Calculations on rock-salt ZrAs with isotropic Eliashberg theory in r2SCAN yield a superconducting critical temperature Tc from the isotropic Eliashberg equations of 7.1 K.

Calculations on tetragonal HfScN2 (space group P4/nmm, tetragonal) (spin-orbit: if heavy) with Eliashberg theory (on r2SCAN's linear response, with PBEsol's spin-orbit correction) yield a superconducting critical temperature Tc from the isotropic Eliashberg equations of 1.7 K, an anisotropic Eliashberg Tc (r2SCAN, with any spin-orbit correction) of 2.5 K, a λep of 0.47, a logarithmic average phonon frequency ω_log in r2SCAN, including any spin-orbit correction of 33.7 meV, a γ (r2SCAN, with SOC correction if any) of 2.88 mJ/(mol K²) and a r2SCAN London penetration depth λL in the clean limit, including any SOC correction of 37 nm.

Calculations on tetragonal Ti4ScN5 (space group I4/mmm, tetragonal) (spin-orbit: if heavy) with isotropic Eliashberg theory in r2SCAN yield a superconducting critical temperature Tc from the isotropic Eliashberg equations of 11.7 K.

Calculations on tetragonal LaSi2 (space group P4_2/mmc, tetragonal) with isotropic Eliashberg theory in r2SCAN yield a superconducting critical temperature Tc from the isotropic Eliashberg equations of 3.8 K. In experiments on LaSi2 (I41/amd), the superconducting temperature is 2.3 K (from the heat capacity).

Calculations on orthorhombic RuTcSi (space group Pnma, orthorhombic) (spin-orbit: if heavy) with isotropic Eliashberg theory in r2SCAN yield a superconducting critical temperature Tc from the isotropic Eliashberg equations of 4.5 K.

With isotropic Eliashberg theory in PBEsol, we obtain for rhombohedral Nb2B2C (space group R-3m, rhombohedral) a superconducting critical temperature Tc from the isotropic Eliashberg equations of 9.8 K.

Calculations on TbAl (space group Pm-3m) with isotropic Eliashberg theory in r2SCAN yield a superconducting critical temperature Tc from the isotropic Eliashberg equations of 0.0 K.

With Eliashberg theory (on r2SCAN's linear response, with PBEsol's spin-orbit correction), we obtain for TiTaVC3 (space group P3m1) (spin-orbit: if heavy) a superconducting critical temperature Tc from the isotropic Eliashberg equations of 8.3 K, an anisotropic Eliashberg Tc (r2SCAN, with any spin-orbit correction) of 8.0 K, a λep of 0.72, a logarithmic average phonon frequency ω_log in r2SCAN, including any spin-orbit correction of 27.9 meV, a γ (r2SCAN, with SOC correction if any) of 7.41 mJ/(mol K²) and a clean-limit London penetration depth of 57 nm.

Calculations on tetragonal Zr2YN3 (space group I4/mmm, tetragonal) with isotropic Eliashberg theory in r2SCAN yield a superconducting critical temperature Tc from the isotropic Eliashberg equations of 8.2 K.

Calculations on A7 P (space group R-3m, rhombohedral) with isotropic Eliashberg theory in r2SCAN yield a superconducting critical temperature Tc from the isotropic Eliashberg equations of 1.0 K.

With Eliashberg theory (on r2SCAN's linear response, with PBEsol's spin-orbit correction), we obtain for rhombohedral W3Ti2ScC6 (space group R3m, rhombohedral) (spin-orbit: if heavy) a superconducting critical temperature Tc from the isotropic Eliashberg equations of 5.1 K, an anisotropic Eliashberg Tc (r2SCAN, with any spin-orbit correction) of 6.2 K, a λep of 0.69, a logarithmic average phonon frequency ω_log in r2SCAN, including any spin-orbit correction of 21.1 meV, a γ (r2SCAN, with SOC correction if any) of 9.91 mJ/(mol K²) and a r2SCAN London penetration depth λL in the clean limit, including any SOC correction of 101 nm.

With Eliashberg theory (on r2SCAN's linear response, with PBEsol's spin-orbit correction), we obtain for hexagonal Re3BaN6 (space group P-62m, hexagonal) (spin-orbit: if heavy) a superconducting critical temperature Tc from the isotropic Eliashberg equations of 0.0 K, an anisotropic Eliashberg Tc (r2SCAN, with any spin-orbit correction) of 0.0 K, a λep of 0.06, a logarithmic average phonon frequency ω_log in r2SCAN, including any spin-orbit correction of 48.8 meV, a γ (r2SCAN, with SOC correction if any) of 1.75 mJ/(mol K²) and an electron–phonon coupling constant times mean square phonon energy (r2SCAN, including any spin–orbit correction) of 271 meV².

Calculations on monoclinic Ti8C2N (space group C2/m, monoclinic) with isotropic Eliashberg theory in r2SCAN yield a superconducting critical temperature Tc from the isotropic Eliashberg equations of 0.3 K.

Calculations on trigonal Al7GaZn4 (space group P3m1, trigonal) with isotropic Eliashberg theory in r2SCAN yield a superconducting critical temperature Tc from the isotropic Eliashberg equations of 1.5 K.

Calculations on LiPdH3 (space group R-3c) (spin-orbit: if heavy) with isotropic Eliashberg theory in r2SCAN yield a superconducting critical temperature Tc from the isotropic Eliashberg equations of 4.3 K.

With isotropic Eliashberg theory in r2SCAN, we obtain for tetragonal Al3Mg (space group P4/mmm, tetragonal) (spin-orbit: if heavy) a superconducting critical temperature Tc from the isotropic Eliashberg equations of 0.6 K.

With isotropic Eliashberg theory in r2SCAN, we obtain for Y2Sc3Se5 (space group R-3m) a superconducting critical temperature Tc from the isotropic Eliashberg equations of 1.3 K.

Calculations on rhombohedral PtLi2Ge2 (space group R-3m, rhombohedral) (spin-orbit: if heavy) with Eliashberg theory (on r2SCAN's linear response, with PBEsol's spin-orbit correction) yield a superconducting critical temperature Tc from the isotropic Eliashberg equations of 0.4 K, an anisotropic Eliashberg Tc (r2SCAN, with any spin-orbit correction) of 0.4 K, a λep of 0.43, a logarithmic average phonon frequency ω_log in r2SCAN, including any spin-orbit correction of 12.1 meV, a γ (r2SCAN, with SOC correction if any) of 4.18 mJ/(mol K²) and a r2SCAN London penetration depth λL in the clean limit, including any SOC correction of 56 nm.

Calculations on rhombohedral GeP3 (space group R-3m, rhombohedral) (spin-orbit: if heavy) with isotropic Eliashberg theory in r2SCAN yield a superconducting critical temperature Tc from the isotropic Eliashberg equations of 0.2 K.

With isotropic Eliashberg theory in r2SCAN, we obtain for rhombohedral Sc2N (space group R-3m, rhombohedral) a superconducting critical temperature Tc from the isotropic Eliashberg equations of 0.4 K.

With isotropic Eliashberg theory in r2SCAN, we obtain for hexagonal Zn5Ba (space group P6/mmm, hexagonal) (spin-orbit: if heavy) a superconducting critical temperature Tc from the isotropic Eliashberg equations of 2.9 K.

With Eliashberg theory (on r2SCAN's linear response, with PBEsol's spin-orbit correction), we obtain for LiAgSb (space group F-43m) (spin-orbit: if heavy) a superconducting critical temperature Tc from the isotropic Eliashberg equations of 0.4 K, an anisotropic Eliashberg Tc (r2SCAN, with any spin-orbit correction) of 0.4 K, a λep of 0.45, a logarithmic average phonon frequency ω_log in r2SCAN, including any spin-orbit correction of 9.9 meV, a γ (r2SCAN, with SOC correction if any) of 4.21 mJ/(mol K²) and a r2SCAN London penetration depth λL in the clean limit, including any SOC correction of 41 nm.

With isotropic Eliashberg theory in r2SCAN, we obtain for rhombohedral Mg2BC (space group R3m, rhombohedral) (spin-orbit: if heavy) a superconducting critical temperature Tc from the isotropic Eliashberg equations of 4.6 K.

With Eliashberg theory (on r2SCAN's linear response, with PBEsol's spin-orbit correction), we obtain for rhombohedral ReZr8 (space group R-3, rhombohedral) (spin-orbit: if heavy) a superconducting critical temperature Tc from the isotropic Eliashberg equations of 10.3 K, an anisotropic Eliashberg Tc (r2SCAN, with any spin-orbit correction) of 10.4 K, a λep of 1.39, a logarithmic average phonon frequency ω_log in r2SCAN, including any spin-orbit correction of 8.7 meV, a γ (r2SCAN, with SOC correction if any) of 61.24 mJ/(mol K²) and a r2SCAN London penetration depth λL in the clean limit, including any SOC correction of 99 nm.